PdZn2 (P-3m1) by RPA@r²SCAN → formation energy -0.29 eV per atom
Cs2K2Cd2Te3Se (C2, no. 5) by DFT (PBEsol) → formation energy -0.71 eV per atom
Hf3ZrCN3 (Pm-3m, no. 221) by SG4 → formation energy -1.72 eV per atom
HfZr2MoN4 (P3m1, no. 156) by HSE06 hybrid DFT → formation energy -1.28 eV per atom
KGaH4 (F-43m) by r2SCAN meta-GGA → formation energy -0.22 eV per atom
Ca2Mg3InZn4 (C222, no. 21) by HSE06 hybrid DFT → formation energy -0.19 eV per atom
tetraarsenic triselenide (Pnma, no. 62) by rVV10 → formation energy -0.03 eV per atom
thallium indium disulfide (R3m, no. 160) by DFT (PBEsol) → formation energy -0.54 eV per atom
Rb2AuBi (Cmcm, no. 63) by DFT (PBEsol) → formation energy -0.38 eV per atom
gallium(II) sulfide (Fmm2, no. 42) by rVV10 → formation energy -0.75 eV per atom; vs experimental value: GaS (P63/mmc): formation enthalpy -210 kJ/mol (298 K, thermochemical tables)
Ag2GaBS4 (I-4, no. 82) by DFT (PBEsol) → formation energy -0.41 eV per atom
Cd2HgSe2Te (Cm, no. 8) by PET-OMAD-S (machine-learned potential) → formation energy -0.39 eV per atom
Sc2YGaN4 (C2/m, no. 12) by vdW-DF3-opt2 → formation energy -1.51 eV per atom
Hf4NiAl (I422, no. 97) by HSE06 hybrid DFT → formation energy -0.23 eV per atom
CoNiCu2 (I-4m2, no. 119) by LAK (remark: doubtful: it includes the strain energy of another functional's geometry) → formation energy 0.14 eV per atom
Lu2CuAl3 (P3m1, no. 156) by MACE-MPA-0 (machine-learned potential) → formation energy -0.43 eV per atom
Y3TaS7 (Cmcm, no. 63) by HSE06 hybrid DFT (remark: doubtful: it includes the strain energy of another functional's geometry) → formation energy -1.84 eV per atom
BaCu (R-3m, no. 166) by rSCAN → formation energy -0.04 eV per atom
Be2PN3 (Cmc21) by vdW-DF3-opt2 → formation energy -1.19 eV per atom
SrPdH6 (R-3m, no. 166) by revTPSS → formation energy -0.18 eV per atom
Mg2HgO3 (P42/mmc, no. 131) by LAK (remark: doubtful: it includes the strain energy of another functional's geometry) → formation energy -1.85 eV per atom
SnPtO4 (P2/m, no. 10) by LAK (remark: doubtful: it includes the strain energy of another functional's geometry) → formation energy -1.37 eV per atom
PdAlSn (F-43m, no. 216) by HSE06 hybrid DFT → formation energy -0.59 eV per atom
Ga3Al2P4Bi (R3m, no. 160) by DFT (PBEsol) → formation energy -0.31 eV per atom
HfNi3 (Pm-3m) by revTPSS → formation energy -0.51 eV per atom; vs experimental value: HfNi3 (P63/mmc): formation enthalpy -200 kJ/mol
Sn3NbS2Se3 (P3m1, no. 156) by HSE06 hybrid DFT (remark: doubtful: it includes the strain energy of another functional's geometry) → formation energy -0.34 eV per atom
KNa2Au3SbAs (R3m, no. 160) by DFT (PBEsol) → formation energy -0.39 eV per atom
BaRu2GeP (I4mm, no. 107) by HSE06 hybrid DFT → formation energy -0.84 eV per atom
AlB2-type yttrium diboride by DFT (PBEsol) → formation energy -0.63 eV per atom
TiSb2O6F2 (P-3, no. 147) by MS1 (remark: doubtful: it includes the strain energy of another functional's geometry) → formation energy -1.87 eV per atom
Pb2Se3S (Pm, no. 6) by HSE06 hybrid DFT → formation energy -0.32 eV per atom
V5Pt (Cmmm, no. 65) by SevenNet-l3i5 (machine-learned potential) → formation energy -0.22 eV per atom